DFT results

When rhombohedral strontium telluride (Sr₄Te₃) (R-3m) (under uniaxial strain of +1% in the [11-20] direction) is calculated with r2SCAN meta-GGA, the volume per atom is 41.7 A^3/atom.

When SrZnSO5 (C2/c) is calculated with HSE06 hybrid DFT, the volume per atom is 11.0 A^3/atom.

We ran HISS on orthorhombic ruthenium tungsten oxide (Ru₃WO₈) (Immm) and found that its volume per atom is 10.6 A^3/atom.

We ran DFT (PBEsol) on tetragonal Sc₂NiIn intermetallic (P4/mmm) and found that its volume per atom is 18.4 A^3/atom.

When 3R-NbSe2 (R3m) is calculated with GFN1-xTB (tight binding) (remark: doubtful: it relaxed to a cell whose proportions differ from the given one's by over 8%), the volume per atom is 17.7 A^3/atom. In experiments on it, the volume is 21.62 Å³/atom (diffraction).

When trigonal magnesium tin sulfide (MgSnS₂) (P3m1) is calculated with BEEF-vdW, the volume per atom is 25.7 A^3/atom.

We ran DFT (PBEsol) on tetragonal RuIn₃ intermetallic (P4₂/mnm) and found that its volume per atom is 22.0 A^3/atom.

We ran r2SCAN meta-GGA on tetragonal MgZnSSe (P-4m2) ((001) biaxial strain, ε = +1%) and found that its volume per atom is 22.9 A^3/atom.

We ran DFT (PBEsol) on rhombohedral CdAl₄As₄S (R3m) and found that its volume per atom is 23.1 A^3/atom.

When B19 VPt is calculated with DFT (PBEsol), the volume per atom is 13.8 A^3/atom. In the lab, VPt (P4/mmm) shows a volume of 14.08 Å³/atom (diffraction).

We ran DFT (PBEsol) on Cd2Mg3ZnO6 (P1) and found that its volume per atom is 13.1 A^3/atom.

When tetragonal cadmium tin sulfide (CdSnS₂) (P4/mmm) is calculated with SCAN, the volume per atom is 22.1 A^3/atom.